DFT-PBE run on MnInGaO₄ in R3m, #160 (remark: not the ground state) finished: density of states within about 0.2 eV of the Fermi level = 0.097 states/eV per atom, spin polarisation near the Fermi level = 74.01 %, largest spin moment on one atom = 3.893 μB
DFT-PBE run on PbSi₇C₈ in P3m1, #156 finished: density = 4.554 g/cm³, mean distance to the nearest neighbour = 1.907 Å, lattice constant a = 3.170 Å, lattice constant c = 20.94 Å, mean distance from the Pb site to its 4 nearest neighbours = 2.177 Å
DFT-r2SCAN run on cubic Rb₂SiF₆, uniaxial strain ∥ [001]: -0.5% (remark: without LO-TO splitting) finished: highest zone-center phonon = 728 cm⁻¹; vs measured: unstrained Rb2SiF6 (Fm-3m): highest zone-centre phonon = 732 cm⁻¹ (powder, infrared absorption in Nujol mull)
DFT-PBEsol run on MnNiF4 in Cmmm, on the lattice of FeNiF4 finished: mean distance to the nearest neighbour = 1.993 Å, mean distance from the Mn site to its 6 nearest neighbours = 2.068 Å
PET-OMat-S (machine-learned potential) run on theta-Al2O3 in C2/m, -0.8% uniaxial strain along [010] finished: volume = 10 Å³ per atom; vs measured: unstrained Al2O3 (C2/m): volume = 9.37 Å³/atom (diffraction)
DFT-PBE run on Li₂GaAlO₄ in C2/m, #12, (010) plane strained biaxially by -1.5% finished: electron effective mass = 0.48 electron masses
PBE+D3(BJ) run on In₈Te₃Se₃S₂ in P3m1, #156, uniaxial strain ∥ [11̄00]: +1.2% (remark: doubtful: the gap is so narrow that the bands may be crossed or inverted) finished: calculated smallest direct gap = 0.141 eV
HSE06@PBE run on In₂GaAlN₄ in Pm, #6 finished: calculated band gap = 1.7 eV
HSE06@PBE run on KCaCO3F in P-6m2 finished: calculated smallest direct gap = 6.190 eV
HSE06@PBE run on Al₄PAs₂Sb in Pmm2, #25, uniaxial strain ∥ [100]: +1.6% finished: calculated band gap = 1.4 eV
MACE-MPA-0 (machine-learned potential) run on TaHfCN in Pmm2, #25 finished: formation energy = -0.8 eV per atom
DFT-PBE run on Ba₂OI₂ in Cmmm, #65, uniaxial strain ∥ [010]: -2% finished: longest distance from Ba to its first shell of neighbours = 2.621 Å, mean transverse strain = 0.550 %
DFT-PBEsol run on MnCo₂NiAl₄ in Pmmm, #47, ordered, space group P4/mmm finished: magnetic moment = 0.1 μB per atom
optB88-vdW run on InGa3P3Sb in Pmm2, +2.4% uniaxial strain along [100], other dimensions held finished: density of states within about 0.2 eV of the Fermi level = 0.014 states/eV per atom, energy relative to the unstrained cell = 4.723 meV/atom, uniaxial stress, positive in tension = 2.483 GPa
DFT-PBEsol run on CdSb-type ZnSb (remark: doubtful: the gap is so narrow that the bands may be crossed or inverted) finished: calculated band gap = 0.0 eV; vs measured: band gap = 0.5 eV (orthorhombic, indirect)
LAK run on Ge₂BiSb₃Se₈ in C222, #21 (remark: doubtful: it includes the strain energy of another functional's geometry) finished: formation energy = -0.1 eV per atom
PET-OMAD-S+D3(BJ) (machine-learned potential) run on Ti2ZrSnO8 in I-4, -1.2% uniaxial strain along [001] finished: volume = 10 Å³ per atom
PET-OMat-S+D3(BJ) (machine-learned potential) run on AuAlSSe in Pmm2, #25 finished: formation energy = -0.3 eV per atom
DFT-r2SCAN run on BaTi₂HfO₆ in R32, #155 (remark: doubtful: it includes the strain energy of another functional's geometry) finished: formation energy = -3.1 eV per atom
MACE-MPA-0 (machine-learned potential) run on rocksalt CdS, (001) plane strained biaxially by +1.5% finished: energy relative to the unstrained cell = 3.225 meV/atom, mean in-plane stress, positive in tension = 1.587 GPa
PBE0@PBE run on YLuO₃ in P3m1, #156, (0001) plane strained biaxially by -3% finished: calculated band gap = 6.8 eV
MACE-MPA-0 (machine-learned potential) run on ordered Zr₀.₅Hf₀.₅O₂ in P2/c, #13 finished: volume = 15 Å³ per atom
GLLB-SC run on Li₆TeO₆ in R3̄, #148, (0001) plane strained biaxially by +2.4% (remark: doubtful) finished: hole mass (harmonic mean over directions) = 6.835 m_e
DFT-PBEsol run on Au5Pd3Sn8 in P-3m1, +1.5% biaxial strain in the (0001) plane, other dimensions held finished: density of states within about 0.4 eV of the Fermi level = 0.402 states/eV per atom, energy relative to the unstrained cell = 6.262 meV/atom, mean in-plane stress, positive in tension = 3.034 GPa